Simulation summary

## Rb2K2Au9 [R-3m]
DFT (r2SCAN) results
formation energy from the elements: -0.3 eV atom⁻¹

## MnS·H2O [Pmmn]
r2SCAN+rVV10 results
net spin moment: 0.0 μB/atom

## KMgP [P4/nmm]
HSEsol results
net spin moment: 0.0 μB/atom

## LiYSe2 [R-3m]
DFT (PBE) results
formation energy from the elements: -1.7 eV atom⁻¹

## KFe2Se3 [Cmcm]
DFT (r2SCAN) results
cell volume per atom: 26 Å3/atom

## FeO(SO4) [P4/n]
r2SCAN+U results
net spin moment: 0.6 μB/atom

## Hg4SeS3 [Pm], compare: mixture
RPBE against the same mixture results
RPBE energy relative to the mixture of competing phases: 1 meV atom⁻¹

## CsFeO2 [P4_12_12]
DFT (PBE) results
formation energy from the elements: -1.5 eV atom⁻¹

## CaHfO2(OH)2 [P2_1/c]
r2SCAN+rVV10 results
net spin moment: 0.0 μB/atom

## LiLaAl3 [I4mm]
DFT (r2SCAN) results
cell volume per atom: 21 Å3/atom

## Y3Pt4In4 [Pbam]
the learned potential PET-MAD, at its own relaxed structure and not DFT's results
MLIP-relaxed volume: 21.27 Å3/atom
ML-potential energy of formation for structures optimised with the same potential: -0.907 eV atom⁻¹
formation energy with respect to competing phases, with relaxations and energies from the same ML interatomic potential: 139 meV atom⁻¹

## ScMoF6 [R-3]
r2SCAN+U results
cell volume per atom: 15 Å3/atom

## double perovskite Sr2CaMoO6
r2SCANh results
calculated band gap: 3.6 eV
measured: band gap = 2.7 eV (powder, diffuse reflectance)

## MgAu(CN)3 [C2/m]
DFT (r2SCAN) results
formation energy from the elements: 0.0 eV atom⁻¹

## Ti6OsPt [Pm-3]
DFT (PBE) results
cell volume per atom: 16 Å3/atom

## BaRe2Si2 [I4/mmm]
DFT (r2SCAN) results
formation energy from the elements: -0.2 eV atom⁻¹